HfMo5CN5 (P3m1) (-1.5% biaxial strain in the (11-20) plane) was studied in r2SCAN meta-GGA, where its cell parameter a equals 2.869 Å, its cell parameter along the c axis equals 16.86 Å, its density equals 10.09 g/cm³, its average distance from each atom to its closest neighbor equals 2.166 Å, its shortest C–neighbor distance in the first coordination shell equals 2.152 Å and its first-shell C bond distance (max.) equals 2.185 Å.
Within PBE+U, EuCo3Ni2P3 (Cmcm) is found to have a cell parameter a of 3.556 Å, a b lattice parameter of 11.65 Å and a cell parameter along the c axis of 11.52 Å.
Within DFT (PBEsol), BaSrTi2O6 (P4mm) (+3% biaxial strain in the (001) plane) is found to have a cell parameter a of 4.047 Å, a cell parameter along the c axis of 7.740 Å, a density of 5.459 g/cm³, an average distance from each atom to its closest neighbor of 2.125 Å, a first-shell Sr bond distance (max.) of 2.862 Å and a strain perpendicular to the (001) plane of -2.576 %.
Within DFT (PBE), rock-salt magnesium sulfide (Fm-3m) (at 5 GPa) is found to have a cell parameter a of 5.121 Å, a density of 2.787 g/cm³, an average distance from each atom to its closest neighbor of 2.561 Å, a shortest Mg–neighbor distance in the first coordination shell of 2.561 Å, a first-shell Mg bond distance (max.) of 2.561 Å and a volume strain ε_V of -5.755 %. As measured, MgS (NaCl, Fm-3m) at ambient pressure has a = 5.19 Å (298 K). As measured, MgS (cubic, Fm-3m) at ambient pressure has a density of 2.68 g/cm³ (theoretical density).
cubic perovskite CaHfO3 (Pm-3m) (at 6 GPa) was studied in DFT (PBEsol), where its cell parameter a equals 4.020 Å, its density equals 6.814 g/cm³, its average distance from each atom to its closest neighbor equals 2.176 Å, its shortest O–neighbor distance in the first coordination shell equals 2.010 Å, its first-shell O bond distance (max.) equals 2.010 Å and its volume strain ε_V equals -3.091 %.
LaTaO4 (lanthanum tantalate) (P2/c) was studied in DFT (PBE), where its cell parameter a equals 5.343 Å, its b lattice parameter equals 5.771 Å, its cell parameter along the c axis equals 5.511 Å, its density equals 7.554 g/cm³, its average distance from each atom to its closest neighbor equals 2.018 Å and its angle β between the conventional lattice vectors a and c equals 96.77 degrees.
TiMoSTe3 (P3m1) (-1.5% uniaxial strain along [0001]) was studied in rev-vdW-DF2, where its cell parameter a equals 3.550 Å, its cell parameter along the c axis equals 13.30 Å, its density equals 6.392 g/cm³, its average distance from each atom to its closest neighbor equals 2.645 Å, its shortest S–neighbor distance in the first coordination shell equals 2.420 Å and its first-shell S bond distance (max.) equals 2.420 Å.
Cu2Ag5In3 (Pm) (+3% biaxial strain in the (001) plane) was studied in DFT (PBE), where its cell parameter a equals 6.851 Å, its b lattice parameter equals 3.226 Å, its cell parameter along the c axis equals 9.113 Å, its density equals 8.504 g/cm³, its average distance from each atom to its closest neighbor equals 2.742 Å and its shortest Ag–neighbor distance in the first coordination shell equals 2.678 Å.
NbVO5 (Cm) (at 4 GPa) was studied in DFT (PBEsol), where its cell parameter a equals 12.24 Å, its b lattice parameter equals 3.674 Å, its cell parameter along the c axis equals 3.918 Å, its density equals 4.221 g/cm³, its average distance from each atom to its closest neighbor equals 1.766 Å and its shortest O–neighbor distance in the first coordination shell equals 1.605 Å.
Within DFT (PBE), Ni2AlFe (P4/mmm) is found to have a cell parameter a of 2.676 Å, a cell parameter along the c axis of 6.577 Å, a density of 7.061 g/cm³, an average distance from each atom to its closest neighbor of 2.496 Å, a shortest Fe–neighbor distance in the first coordination shell of 2.528 Å and a first-shell Fe bond distance (max.) of 2.676 Å.
Ta2W2Ge3Si5 (Pm) (+3.6% uniaxial strain along [001]) was studied in r2SCAN meta-GGA, where its cell parameter a equals 4.637 Å, its b lattice parameter equals 4.628 Å, its cell parameter along the c axis equals 8.350 Å, its density equals 10.08 g/cm³, its average distance from each atom to its closest neighbor equals 2.662 Å and its shortest Ge–neighbor distance in the first coordination shell equals 2.674 Å.
Within DFT (PBEsol), GeSi11 (Pmm2) (+3% uniaxial strain along [010]) is found to have a cell parameter a of 3.855 Å, a b lattice parameter of 11.95 Å, a cell parameter along the c axis of 5.387 Å, a density of 2.554 g/cm³, an average distance from each atom to its closest neighbor of 2.364 Å and a shortest Ge–neighbor distance in the first coordination shell of 2.393 Å.
ST12 germanium was studied in DFT (PBE), where its cell parameter a equals 6.013 Å, its cell parameter along the c axis equals 7.160 Å, its density equals 5.591 g/cm³, its average distance from each atom to its closest neighbor equals 2.518 Å and its smallest separation between any germanium atom and another atom equals 2.518 Å. Experiment gives Ge (P43212) a = 5.93, c = 6.98 Å (st12) and a density of 5880 kg/m³ (γ, tP12, metastable, decompressed from high pressure).
Within r2SCAN meta-GGA, Si11C (Pm) is found to have a cell parameter a of 6.456 Å, a b lattice parameter of 3.721 Å, a cell parameter along the c axis of 9.130 Å, a density of 2.430 g/cm³, an average distance from each atom to its closest neighbor of 2.201 Å and an angle β between the conventional lattice vectors a and c of 90.05 degrees.
MgPdTe4 (P21/c) (+1% biaxial strain in the (010) plane) was studied in DFT (PBEsol), where its cell parameter a equals 6.785 Å, its b lattice parameter equals 6.758 Å, its cell parameter along the c axis equals 6.969 Å, its density equals 6.664 g/cm³, its average distance from each atom to its closest neighbor equals 2.736 Å and its shortest Te–neighbor distance in the first coordination shell equals 2.680 Å.
MgSnGe2O4 (I4mm) (at 1.5 GPa) was studied in rev-vdW-DF2, where its cell parameter a equals 3.711 Å, its cell parameter along the c axis equals 17.49 Å, its density equals 4.857 g/cm³, its average distance from each atom to its closest neighbor equals 2.049 Å, its shortest Mg–neighbor distance in the first coordination shell equals 1.961 Å and its first-shell Mg bond distance (max.) equals 1.961 Å.
W3NbS7Se (P3m1) (+1% biaxial strain in the (0001) plane) was studied in r2SCAN+D3(BJ), where its cell parameter a equals 3.255 Å, its cell parameter along the c axis equals 24.70 Å, its density equals 6.942 g/cm³, its average distance from each atom to its closest neighbor equals 2.439 Å, its shortest S–neighbor distance in the first coordination shell equals 2.415 Å and its first-shell S bond distance (max.) equals 2.453 Å.
Within DFT (PBE), HfTi2V2N5 (R3m) is found to have a cell parameter a of 3.024 Å, a cell parameter along the c axis of 36.70 Å, a density of 7.649 g/cm³, an average distance from each atom to its closest neighbor of 2.121 Å, a shortest V–neighbor distance in the first coordination shell of 2.090 Å and a first-shell V bond distance (max.) of 2.098 Å.
wurtzite GaAs (P63mc) was studied in DFT (PBEsol), where its cell parameter a equals 3.991 Å, its cell parameter along the c axis equals 6.578 Å, its density equals 5.293 g/cm³ and its average distance from each atom to its closest neighbor equals 2.449 Å. When it is measured, a = 3.989, c = 6.564 Å (powder). When GaAs (cubic, F-43m) is measured, the density is 5.32 g/cm³ (298 K).
MgCr2O4 (Cmc21) was studied in DFT (PBE), where its cell parameter a equals 2.916 Å, its b lattice parameter equals 9.396 Å, its cell parameter along the c axis equals 9.763 Å, its density equals 4.774 g/cm³, its average distance from each atom to its closest neighbor equals 1.994 Å and its shortest O–neighbor distance in the first coordination shell equals 1.967 Å. When MgCr2O4 (spinel, Fd-3m) is measured, the density is 4.4 g/cm³.
Within DFT (PBE), HfWO5 (Pmn21) (at 5 GPa) is found to have a cell parameter a of 3.827 Å, a b lattice parameter of 3.899 Å, a cell parameter along the c axis of 13.23 Å, a density of 7.442 g/cm³, an average distance from each atom to its closest neighbor of 1.894 Å and a shortest Hf–neighbor distance in the first coordination shell of 1.966 Å.
Within r2SCAN meta-GGA, Ta5Pt3Si8 (Pm) (+1.5% biaxial strain in the (001) plane) is found to have a cell parameter a of 6.699 Å, a b lattice parameter of 3.587 Å, a cell parameter along the c axis of 10.22 Å, a density of 11.63 g/cm³, an average distance from each atom to its closest neighbor of 2.480 Å and a shortest Si–neighbor distance in the first coordination shell of 2.343 Å.
Within DFT (PBEsol), B20 NiSi (P213) is found to have a cell parameter a of 4.469 Å, a density of 6.459 g/cm³, an average distance from each atom to its closest neighbor of 2.342 Å, a shortest Si–neighbor distance in the first coordination shell of 2.342 Å and a first-shell Si bond distance (max.) of 2.421 Å. As measured, NiSi (orthorhombic, Pnma) has a density of 5.92 g/cm³ (theoretical density).
HfZr3S2Se6 (Pm) (+1.5% uniaxial strain along [010]) was studied in PBE+D3(BJ), where its cell parameter a equals 6.391 Å, its b lattice parameter equals 3.763 Å, its cell parameter along the c axis equals 11.96 Å, its density equals 5.718 g/cm³, its average distance from each atom to its closest neighbor equals 2.613 Å and its shortest Hf–neighbor distance in the first coordination shell equals 2.544 Å.
Within PBE+D3(BJ), gamma-indium monoselenide (+2% uniaxial strain along [0001]) is found to have a cell parameter a of 4.026 Å, a cell parameter along the c axis of 25.40 Å, a density of 5.414 g/cm³, an average distance from each atom to its closest neighbor of 2.661 Å, a shortest Se–neighbor distance in the first coordination shell of 2.661 Å and a first-shell Se bond distance (max.) of 2.661 Å. When unstrained InSe (rhombohedral, R3m) is measured, the density is 5.53 g/cm³. When unstrained InSe (γ, R3m) is measured, a = 4.002, c = 24.961 Å (single crystal).
Sr2HfRuO6 (I4/m) was studied in DFT (PBE), where its cell parameter a equals 5.685 Å, its cell parameter along the c axis equals 8.131 Å, its density equals 6.960 g/cm³ and its average distance from each atom to its closest neighbor equals 2.138 Å.
Within DFT (PBE), Fe2CuSb (I-42m) is found to have a cell parameter a of 9.542 Å and a cell parameter along the c axis of 5.313 Å.
Within DFT (PBE), TaNbV3Mn (R3m) (-2% biaxial strain in the (0001) plane) is found to have a cell parameter a of 4.942 Å, a cell parameter along the c axis of 12.24 Å, a density of 9.265 g/cm³, an average distance from each atom to its closest neighbor of 2.615 Å, a shortest Nb–neighbor distance in the first coordination shell of 2.896 Å and a first-shell Nb bond distance (max.) of 3.089 Å.
Within DFT (PBE), Sc2InAlN4 (P2/m) (+0.75% uniaxial strain along [001]) is found to have a cell parameter a of 5.411 Å, a b lattice parameter of 3.181 Å, a cell parameter along the c axis of 5.560 Å, a density of 5.310 g/cm³, an average distance from each atom to its closest neighbor of 2.205 Å and a shortest Sc–neighbor distance in the first coordination shell of 2.203 Å.
Within PBE+D3(BJ), InGa3TeSe3 (P3m1) (+0.75% biaxial strain in the (0001) plane) is found to have a cell parameter a of 3.942 Å, a cell parameter along the c axis of 16.26 Å, a density of 5.225 g/cm³, an average distance from each atom to its closest neighbor of 2.550 Å, a shortest Te–neighbor distance in the first coordination shell of 2.641 Å and a first-shell Te bond distance (max.) of 2.641 Å.
NbCo6Ge3Si3 (P6mm) was studied in DFT (PBEsol), where its cell parameter a equals 4.885 Å, its cell parameter along the c axis equals 7.547 Å, its density equals 7.970 g/cm³, its average distance from each atom to its closest neighbor equals 2.359 Å, its shortest Nb–neighbor distance in the first coordination shell equals 2.522 Å and its first-shell Nb bond distance (max.) equals 3.123 Å.
Within DFT (PBEsol), Au6CdZrSe6 (R3) is found to have a cell parameter a of 7.712 Å, a cell parameter along the c axis of 19.76 Å, a density of 9.098 g/cm³, an average distance from each atom to its closest neighbor of 2.515 Å, a shortest Zr–neighbor distance in the first coordination shell of 2.616 Å and a first-shell Zr bond distance (max.) of 3.019 Å.